Computed values

[MACE-MPA-0 (machine-learned potential)] Zr3Bi2Sb in Cmcm: average volume per atom = 25 Å³ per atom
[PBEsol] Mg8TiSi3O16 in Pm: formation energy = -2.9 eV per atom
[rVV10] C34H22S4 in C2/m, at 0.5 GPa: a-axis length = 10.40 Å, lattice parameter b = 20.85 Å, unit-cell parameter c = 5.871 Å, density = 1.476 g/cm^3, mean distance to the closest neighbouring atom = 1.197 Å, d_min(S–first shell) = 1.761 Å; vs measured: C34H22S4 (C2/m): a = 10.868, b = 20.973, c = 5.946 Å (single crystal, 150 K, single-crystal X-ray diffraction, on the paper's own axes)
[HISS] WV3P4 in Pm: average DOS within approximately ±0.2 eV of the Fermi level = 0.370 states/eV per atom
[PBEsol+DMFT] Co4PdPt3 in Cm, +2.25% shear, axes [100] and [010]: calculated band gap E_g = 0.0 eV
[r²SCAN] Hf5Bi2N3 in R-3m: density = 13.93 g/cm^3, mean distance to the closest neighbouring atom = 2.431 Å, a-axis length = 3.305 Å, unit-cell parameter c = 51.13 Å, average nearest-neighbor distance at the 12-coordinate Bi site = 3.190 Å
[PBEsol] LiAs3O8 in C2/m: effective mass of electrons = 0.52 m_0
[PBEsol] Sr4Pd2Au in R3m, ordered, space group R3m, 50% unlike pairs: calculated band gap E_g = 0.0 eV
[PBEsol] TaNi7 in I4/mmm, lattice fixed to that of TaPd7: average DOS within approximately ±0.2 eV of the Fermi level = 1.468 states/eV per atom, degree of spin polarisation around E_F = -44.91 %, largest atomic spin magnetic moment = 0.536 μ_B
[rev-vdW-DF2] NbW3S7Se in P3m1, at 2 GPa: average DOS within approximately ±0.4 eV of the Fermi level = 0.218 states/eV per atom
[r²SCAN] Yb2CN2Cl2 in C2/m: bulk modulus B_0 = 65 GPa
[r²SCAN] Cu3Ga in Pm-3m: a-axis length = 3.649 Å, density = 8.899 g/cm^3, mean distance to the closest neighbouring atom = 2.580 Å
[r²SCAN] Zn4P2ClI in R-3m: average volume per atom = 20 Å³ per atom
[r²SCAN] Cd6BeTe7 in R3m: formation energy = -0.5 eV per atom
[PBEsol] In2Al3N4P in I-4m2, lattice fixed to that of Ga2Al3N4P: average DOS within approximately ±0.2 eV of the Fermi level = 0.057 states/eV per atom
[PET-OMat-S (machine-learned potential)] MoNb2C in Cmcm: lowest q = 0 optical phonon frequency ν_opt (minus sign if imaginary) = 44.11 1/cm
[r²SCAN] CaLiGa3 in I-4m2, ε_[100] = -4.5%, uniaxial: average DOS within approximately ±0.2 eV of the Fermi level = 0.327 states/eV per atom, elastic strain energy = 9.516 meV atom⁻¹, uniaxial stress (+ tensile, − compressive) = -3.274 GPa
[PBEsol+SOC] MnCu3Al2 in P4/mmm (remark: not the ground state): average DOS within approximately ±0.2 eV of the Fermi level = 0.392 states/eV per atom, largest atomic spin magnetic moment = 3.460 μ_B, maximum absolute site-resolved orbital moment m_orb = 0.005 μ_B
[GLLB-SC] CdSc2SnO6 in R3, uniaxial strain ∥ [0001]: +1%, transverse dimensions constant: calculated direct gap E_g,dir = 4.905 eV
[r²SCAN] BeZnSi2As4 in C2: formation energy = -0.3 eV per atom
[r²SCAN] Ag5SbS4 in C2/m, ε_[100] = +2%, uniaxial: a-axis length = 16.37 Å, lattice parameter b = 3.888 Å, unit-cell parameter c = 6.540 Å, density = 6.491 g/cm^3, mean distance to the closest neighbouring atom = 2.586 Å, d_min(S–first shell) = 2.514 Å; vs measured: unstrained Ag5SbS4 (stephanite, Cmc21): density = 6.3 g/cm³ (single crystal, X-ray density, X-ray diffraction)
[BEEF-vdW] Cs2CrF2I4 in I4/mmm: net magnetic moment μ = 0.3 μB/atom
[SCAN] Hf2PtS6 in R-3: calculated direct gap E_g,dir = 1.844 eV
[PBEsol] UMo2 in Cmcm (remark: without LO-TO splitting): highest-frequency Γ mode without LO–TO splitting = 296 1/cm